{"compound": "Pb4S2SeTe", "space_group": "Cm", "method": "DFT-PBEsol", "remark": "without LO-TO splitting", "highest-frequency Γ mode without LO–TO splitting [cm^-1]": 187}
{"compound": "ilmenite NbLiO₃", "system": "+1% biaxial strain in the (0001) plane, other dimensions held", "method": "DFT-r2SCAN", "remark": "without LO-TO splitting", "highest-frequency Γ mode without LO–TO splitting [cm^-1]": 780, "observed": "unstrained NbLiO3 (R-3): highest zone-centre phonon 738 cm⁻¹ (powder, Raman scattering)"}
{"compound": "BaPdSn2", "space_group": "R-3m", "method": "MACE-MPA-0 (machine-learned potential)", "remark": "without LO-TO splitting", "highest-frequency Γ mode without LO–TO splitting [cm^-1]": 138}
{"compound": "NiCo₂W", "space_group": "P4/mmm", "method": "DFT-PBEsol", "remark": "without LO-TO splitting", "highest-frequency Γ mode without LO–TO splitting [cm^-1]": 258}